First-principles data

Compound	Space group	Method	Incompressibility [GPa]	lab value
PbBi2S4	Pnma	optB86b-vdW	53	bulk modulus 51 GPa (galenobismutite, single crystal, third-order Birch-Murnaghan fit to 20.9 GPa, X-ray diffraction under pressure)
monazite EuPO4	-	BLYP	86	bulk modulus 127 GPa (polycrystal)
filled skutterudite CeRu4Sb12	-	LDA	113	bulk modulus 96.6 GPa (filled skutterudite, single crystal, 4.2 K, ultrasonic phase comparison)
B2 TiCo	Pm-3m	RPBE	154	bulk modulus 154 GPa
gray antimony (Sb)	-	vdW-DF2, Reuss's bound, as under hydrostatic pressure	15	bulk modulus 39.7 GPa
scheelite-type CaMoO4	I41/a	PBE0	78	bulk modulus 81 GPa (powellite, single crystal, 298 K, adiabatic)
triclinic CuWO4	P-1	MS2	108	bulk modulus 139 GPa (triclinic cuproscheelite, high-pressure powder x-ray diffraction)
rocksalt VN	-	PBE0	269	VN (Fm-3m): bulk modulus 268 GPa (single crystal, film, Voigt-Reuss-Hill average of measured single-crystal elastic constants)